DFT results

Task: estimate the r²SCAN result for epsilon-FeSi-type NiSi (-2% isotropic strain within the (001) plane).
Answer: atomic volume 11 Å3/atom
In the lab, unstrained NiSi (Pnma) shows a volume of 12.09 Å³/atom (diffraction).

Q: What does r²SCAN give for Sc2InAlN4 [P4mm]?
A: The atomic volume is 11 Å3/atom.